revPBE predicts that Hf2NbO8Ti in Pmmm (remark: doubtful) has a N(E) within ~0.4 eV of EF of 0.274 states/eV per atom and a near-EF spin polarization of 38.48 %. GGA-PBE predicts that LiZn in Cmmm (remark: doubtful: the cell and its end members may not have kept one structure) has a ΔH_mix from the P63/mmc end members Li and Zn of -200.4 meV per atom. GGA-PBEsol gives a neutral O vacancy defect (VO) (site 1 of 3) in Cr3O8W in Cmmm (supercell of 24 atoms) a N(E) within ~0.4 eV of EF of 0.324 states/eV per atom, a near-EF spin polarization of 57.09 %, a net μ_spin per cell of 17.4 Bohr magnetons and a largest single-site spin moment (m_max) of 2.797 Bohr magnetons. GGA-PBEsol predicts that a neutral Ti vacancy defect (VTi) in O8Si3Ti in P2/m (supercell of 48 atoms) (remark: doubtful: the moment doesn't fit the electron count, so bands are partly filled on this k-mesh) has a net μ_spin per cell of 2.381 Bohr magnetons and a largest single-site spin moment (m_max) of 0.291 Bohr magnetons. rSCAN gives a neutral Ge vacancy defect (VGe) in GeN4Si2 in Imma (supercell of 28 atoms) a net μ_spin per cell of 4 Bohr magnetons and a largest single-site spin moment (m_max) of 0.448 Bohr magnetons. CHGNet 0.3.0 (machine-learned potential) predicts that tetragonal BaO3Ti has a mean atomic volume of 13.4 Å3/atom. In the lab, it shows a volume of 12.86 Å³/atom (diffraction). GGA-PBEsol gives AlO4P (100) in I-4 (film thickness 10.1 Å) an ionization potential (IP) of 8.42 eV. GFN1-xTB (tight binding) gives Al4AsP3 in P-43m a modulus of rigidity (Hill average) of 35.77 GPa, a Young's modulus E in the Hill approximation of 91.63 GPa, a Γ-point frequency of the computational cell's topmost phonon branch of 379.9 cm-1, an E_mix (ref. AlP and AlAs, both F-43m) of -21.68 meV per atom, a Poisson's ratio (Hill) of 0.281 and a hardness (Vickers, empirical estimate) of 5.401 GPa. GGA-PBE predicts that Sb replacing Ge (SbGe) (site 1 of 6) in Ge2SiSn in P3m1 (1/18 substitution) (remark: doubtful) has a substitution energy E_sub of 0.48 eV. GGA-PBE gives Cd3S3SeZn in Pmm2 a mean atomic volume of 25.3 Å3/atom. GGA-PBEsol gives AlAs2Ga in Cm a formation energy from the elements of -0.37 eV per atom. GGA-PBE gives the (100) surface of Sr4Bi2O in I4/mmm (5.1 Å film) an electron affinity (EA) of 2.46 eV. GGA-PBE gives a (001) film of TiO2 (about 9 Å thick) an ionization potential (IP) of 6.39 eV. EAM (force field) predicts that Mo2Ta2W (010) in Cm (film thickness 6.8 Å) has a surface energy γ of 2.20 J m⁻². rSCAN predicts that the (110) surface of ScNbGa2 in P4/mmm (10.2 Å film) (remark: doubtful: it includes the strain energy of another functional's geometry) has a surface energy γ of 1.23 J m⁻². BLYP gives O4SiTi (100) in Cmmm (film thickness 12.6 Å) an ionization potential (IP) of 7.31 eV. SevenNet-0 (machine-learned potential) predicts that Cu3InO2 in R-3m (remark: doubtful: it relaxed to a cell whose proportions differ from the given one's by over 8%) has a modulus of rigidity (Hill average) of 14.80 GPa, a Young's modulus E in the Hill approximation of 41.69 GPa, a stiffness matrix element C11 of 100.7 GPa, a stiffness matrix element C12 of 57.68 GPa, a stiffness matrix element C13 of 61.30 GPa and a stiffness matrix element C33 of 132.1 GPa. GGA-PBE gives the (110) surface of NbRu2Al in P4/mmm (4.4 Å film) a surface energy γ of 2.19 J m⁻². PBE+D3(BJ) gives a freestanding sheet of As2Se3 in C2/m (1L nanosheet) an ionization potential (IP) of 5.13 eV. GGA-PBE predicts that a neutral Mg vacancy (4-fold site) in MgGa2O4 in R3m (28-atom cell) has a net μ_spin per cell of 2 Bohr magnetons and a largest single-site spin moment (m_max) of 0.550 Bohr magnetons. GGA-PBE gives the (001) surface of Hf2TiCN2 in I4/mmm (6.9 Å film) a mean nearest-neighbor separation of 2.184 Å, a height difference between the highest and lowest nuclei in the film of 4.622 Å and a shortest interatomic contact of 2.131 Å. PET-OMat-S (machine-learned potential) predicts that a neutral Mo vacancy defect (VMo) in Al5Mo in P6322 (48-atom supercell, Al-rich conditions) has a defect formation enthalpy ΔHf of 1.68 eV. DFT-LDA predicts that a freestanding sheet of MoO6W in Pm (1L nanosheet) (remark: doubtful) has an ionization potential (IP) of 8.48 eV. GGA-PBE gives Mn3Si (110) in Fm-3m (film thickness 8.0 Å) a N(E) within ~0.2 eV of EF of 0.956 states/eV per atom, a near-EF spin polarization of 12.98 % and a largest single-site spin moment (m_max) of 2.096 Bohr magnetons.